DFT results

r2SCAN run on SnInTi (Cmcm, No. 63) finished: average volume per atom = 20.8 Å3/atom
rev-vdW-DF2 run on TaPtSe3Te (Cm), -2% biaxial strain in the (100) plane finished: average volume per atom = 23.1 Å3/atom
HSE06 run on In2YRbBr6 (R3, No. 146), in the RbYIn2Cl6 lattice finished: theoretical energy gap = 3.57 eV
PBEsol run on Cs2TiF2I4 (C2/m) finished: R at 589 nm = 12.75 %, index of refraction at 589 nm = 2.105, imaginary refractive index (589 nm) = 0.094, index of refraction at 193 nm = 2.026, imaginary refractive index (193 nm) = 0.997
HSE12 run on ZnSbP (P3m1) finished: theoretical energy gap = 0.00 eV
HSE12 run on ScOI (Pmmn, No. 59) finished: m_e* = 1.30 m0
HSE06 run on Al4MgCa (F-43m, No. 216) finished: density of states N(E) averaged over approximately E_F ± 0.2 eV = 0.423 states/eV per atom
PET-OMat-S+D3(BJ) (machine-learned potential) run on C5H5NSe3 (P-1, No. 2) finished: average volume per atom = 13.0 Å3/atom
r²SCAN+SOC run on Hf2CrIr (P4/mmm) finished: theoretical energy gap = 0.00 eV
PBEsol run on Cu2PdTe6 (P-31m, No. 162), ε_biax = +1.5% in the (0001) plane, all other strains zero finished: density of states N(E) averaged over approximately E_F ± 0.2 eV = 0.528 states/eV per atom, elastic strain energy = 5.130 meV per atom, mean in-plane stress σ_∥ (positive = tensile) = 2.334 GPa
BEEF-vdW run on CoAg2Ru2 (R3m, No. 160) finished: net spin moment = 0.29 μB per atom
MS-B86bl run on Al5IrFe4 (P4/mmm, No. 123) finished: density of states N(E) averaged over approximately E_F ± 0.2 eV = 0.782 states/eV per atom, near-E_F spin polarization = -69.69 %, maximum spin magnetic moment on a single atom = 0.836 μ_B
PBEsol run on Rh4Cr (I4/m, No. 87), ε_biax = -2% in the (001) plane finished: net spin moment = 0.24 μB per atom
MACE-MPA-0 (machine-learned potential) run on BiLiBa (P63/mmc, No. 194), +5.4% shear deformation between [0001] and [1-100] finished: elastic strain energy = 6.547 meV per atom, σ_shear = 1.161 GPa
r2SCAN run on Cd8RhU2 (P4/mmm, No. 123) finished: ΔE_f = 0.18 eV/atom
HSE06 run on FePt3Zn2 (P4/mmm) finished: lowest Γ-point phonon frequency excluding acoustic modes (imaginary reported as negative) = 77.78 cm⁻¹
PBEsol+U run on UPSe (P4/nmm, No. 129) finished: net spin moment = 0.71 μB per atom; vs experiment: UPSe (I4/mmm): saturation moment per atom 0.3433 μB (5 K, spontaneous moment from easy-axis magnetisation)
SevenNet-l3i5 (machine-learned potential) run on Zn8S3O2SeTe2 (Pmm2, No. 25) finished: G_H = 18.13 GPa, modulus of elasticity (Hill average) = 49.91 GPa, Poisson's ratio ν_H in the Hill approximation = 0.376, longitudinal acoustic velocity (polycrystalline average) = 4.283 km s⁻¹, polycrystalline transverse sound velocity = 1.909 km s⁻¹, θ_D from elastic constants = 234.1 K
PBEsol run on CsClF2 (P63/mmc, No. 194) finished: m_e* = 1.42 m0
r2SCAN run on Al3GaPAs3 (P3m1, No. 156) finished: lattice parameter a = 3.967 Å, length of lattice vector c = 13.05 Å, density = 3.795 g/cm³, mean nearest-neighbour distance = 2.422 Å
HSE06 run on InFe2Y2 (Cmmm, No. 65), ε_biax = +0.8% in the (010) plane finished: average volume per atom = 20.8 Å3/atom
HSE06 run on Nb12TiTa2 (I4/m, No. 87), [001] axis strained uniaxially by -2.25% finished: theoretical energy gap = 0.00 eV
HSE06 run on hexagonal InNi2 finished: theoretical energy gap = 0.00 eV
SOGGA run on PdWV6 (Pmmm, No. 47) (remark: doubtful: it includes the strain energy of another functional's geometry) finished: ΔE relative to the I4/mmm configuration = -25.22 meV per atom